LiPbP3O9 (P-1): calculated and measured properties

Volume. Calculations give 12.71 Å³/atom with DFT-r2SCAN, 12.66 Å³/atom with r²SCANh, 13.11 Å³/atom with DFT-HSE06 and 12.39 Å³/atom with r²SCAN+rVV10. In the lab it is 12.63 Å³/atom (diffraction).